## RhIrPt2 (I-4m2, no. 119)
r2SCAN results
formation energy: 0.0 eV per atom

## Sc8Ta (I4/mmm, no. 139)
r2SCAN results
formation energy: 0.1 eV per atom

## ordered Cr3Ga0.5Al0.5 (Pm-3, no. 200)
r2SCAN results
formation energy: 0.0 eV per atom

## Cr4Ni15Zn (P4/mmm, no. 123)
r2SCAN results
formation energy: 0.0 eV per atom

## MnRhPt2 (Cmmm, no. 65)
r2SCAN results
formation energy: -0.4 eV per atom

## Ta3Nb8Pt2 (P-1, no. 2)
r2SCAN results
formation energy: -0.2 eV per atom

## SrPd2As2 (P4/nmm)
r2SCAN results
formation energy: -0.8 eV per atom

## Ti2Ru5GaB2 (P4/mbm, no. 127)
r2SCAN results
formation energy: -0.6 eV per atom

## LaPt4Zn2Al (R-3m, no. 166)
r2SCAN results
formation energy: -0.9 eV per atom

## ZrTiBi (P4/nmm, no. 129)
r2SCAN results
formation energy: -0.4 eV per atom

## Cs4RbCa3Br12 (Im-3m, no. 229)
r2SCAN+rVV10 results
formation energy: -2.0 eV per atom

## Ni2B (Fddd, no. 70)
r2SCAN results
formation energy: -0.3 eV per atom
lab value: Ni2B (tetragonal, I4/mcm): formation enthalpy -63.8 kJ/mol (298 K)

## Cs2CoCrSe4 (Fddd, no. 70)
r2SCAN+rVV10 results
formation energy: -0.9 eV per atom

## C8H12Cl4N4S2Zn (P-1, no. 2)
r2SCAN+rVV10 results
formation energy: -0.3 eV per atom

## NaLuP2S6 (P-1, no. 2)
r2SCAN results
formation energy: -1.0 eV per atom

## CrF5 (P212121, no. 19)
r2SCAN+U+rVV10 results
formation energy: -2.3 eV per atom
lab value: CrF5 (Pbcm): formation enthalpy -1244 kJ/mol (give or take 0.021, at 298 K, from gas-phase and heterogeneous equilibria)

## PdCu5Ga2 (Pbam, no. 55)
r2SCAN results
formation energy: -0.2 eV per atom

## Tb2Ni2Zn (Immm, no. 71)
r2SCAN results
formation energy: -0.5 eV per atom

## BaWF6 (C2/m, no. 12)
r2SCAN+U results
formation energy: -3.3 eV per atom

## AcPaMo2O8 (I-4)
r2SCAN+U results
formation energy: -2.9 eV per atom

## K2Cr2SnO6 (C2/m, no. 12)
r2SCAN+U results
formation energy: -2.1 eV per atom

## PbNb(PO4)2 (C2/m, no. 12)
r2SCAN results
formation energy: -2.4 eV per atom

## MoRh4Pt3 (I4/mmm, no. 139)
r2SCAN results
formation energy: -0.2 eV per atom

## Na3Bi2ScO6 (C2/m)
r2SCAN results
formation energy: -1.9 eV per atom